First-principles data

[LDA] Sn3Ge3Si2 [P3m1, trigonal], biaxial ε∥ = +1%, (11-20) plane: computed bandgap = 0.00 eV
[HSE06@PBE] GeSe (germanium selenide), nanosheet, in-plane εxx = εyy = +0.8%: computed bandgap = 1.33 eV
[PET-OMAD-S (machine-learned potential)] TiZr2N3 [P-3m1, trigonal]: volume = 11.0 Å3/atom
[rSCAN] cubic vanadium nitride: electronic density of states near the Fermi level (within about 0.2 eV) = 0.830 states/eV per atom, mean carrier speed at the Fermi energy = 4.429 10⁵ m/s, Hill shear modulus = 176.2 GPa, aggregate Young's modulus Y (VRH) = 451.4 GPa, elastic stiffness coefficient c11 = 673.4 GPa, elastic stiffness coefficient c12 = 178.4 GPa; vs experiment: shear modulus = 142 GPa (NaCl type), Young's modulus = 380 GPa (cubic, 298 K); VN (Fm-3m): C11 = 533 GPa (film, line-focus acoustic microscopy), C12 = 135 GPa (film, line-focus acoustic microscopy)
[PBE] SiC (silicon carbide) [Amm2, orthorhombic], biaxial ε∥ = +1%, (001) plane: volume = 11.4 Å3/atom; vs experiment: unstrained SiC (R3m): volume = 10.33 Å³/atom (diffraction)
[r²SCAN] CuCdGaO3 [P3m1, trigonal], under 8 GPa pressure: a = 3.018 Å, c-axis lattice parameter = 8.074 Å, mass density = 7.654 g/cc, average nearest-neighbor distance ⟨dNN⟩ = 2.077 Å
[mBJ] rock-salt lithium chloride [Fm-3m, cubic], under 6 GPa pressure (remark: doubtful): direction-averaged hole mass mh (harmonic mean) = 1.259 m_e
[PBE] Ge2TeSe, nanosheet, uniaxial strain of -1% parallel to the shortest primitive vector (remark: doubtful): me* = 0.17 m_e
[PBEsol] Co3Au3Sn2 [R3m, rhombohedral]: total magnetic moment per atom = 0.49 μB per atom
[PBE] Mg9Er2Mn4Pb8 [Cm, monoclinic] (remark: 4f levels left out): computed gap between occupied and unoccupied bands at the sampled k-points (may overestimate the band gap, reported as 0 below 0.1 eV) = 0.00 eV
[r²SCAN] TaWN2 [Pmm2, orthorhombic], biaxial ε∥ = -1.5%, (001) plane: a = 2.838 Å, lattice parameter b = 8.569 Å, c-axis lattice parameter = 5.060 Å, mass density = 15.90 g/cc, average nearest-neighbor distance ⟨dNN⟩ = 2.181 Å, shortest bond length from W to its first coordination sphere = 2.170 Å
[r²SCAN] Ti4In2CN [P-3m1]: electronic density of states near the Fermi level (within about 0.2 eV) = 0.387 states/eV per atom
[HSE03] PbHfCl6 [Pmma, orthorhombic]: computed bandgap = 0.00 eV
[r²SCAN] B2NP [C2/m, monoclinic], under 1.5 GPa pressure: computed bandgap = 0.22 eV
[HSE06] Ba2SnTiO6 [P4/mmm, tetragonal]: computed Eg (direct) = 3.366 eV
[PBEsol] ZnCdO2 [P4/mmm, tetragonal]: B0 = 161 GPa
[PBE] SnSi7 [P-43m, cubic], biaxial ε∥ = +0.5%, (001) plane: strain energy per atom = 0.471 meV atom⁻¹, average in-plane stress (tensile positive) = 0.715 GPa
[LDA] TiMoRu6 [P-6m2]: electronic density of states near the Fermi level (within about 0.2 eV) = 1.257 states/eV per atom
[PBE] VO2 (vanadium dioxide) [I4/m, tetragonal], ferromagnetic: total magnetic moment per atom = 0.33 μB per atom
[PBEsol] Y2ScInN4 [P2/m, monoclinic], biaxial ε∥ = -1%, (010) plane: strain energy per atom = 3.243 meV atom⁻¹, average in-plane stress (tensile positive) = -3.859 GPa
[PBEsol] Zr5SiN8 [F-43m, cubic] (remark: without LO-TO splitting): highest-frequency Γ mode without LO–TO splitting = 800 cm⁻¹
[PBE] Li2MnFeO4 [P2, monoclinic], biaxial ε∥ = -1.5%, (001) plane (remark: doubtful): average in-plane stress (tensile positive) = -3.312 GPa
[PBEsol] WSSe, sheet, +1% biaxial strain in its plane: computed Eg (direct) = 1.618 eV
[PBE+D3(BJ)] ZrSiTe (zirconium silicon telluride) [P4/nmm, tetragonal], uniaxial strain ∥ [110]: -1% (remark: without LO-TO splitting): highest-frequency Γ mode without LO–TO splitting = 340 cm⁻¹